When CuInO2 (P63/mmc) is calculated with revPBE (remark: without LO-TO splitting), the highest zone-center phonon is 657 cm⁻¹. In experiments on CuInO2 (3-layer polytype, R-3m), the highest zone-centre phonon is 678 cm⁻¹ (powder, Raman).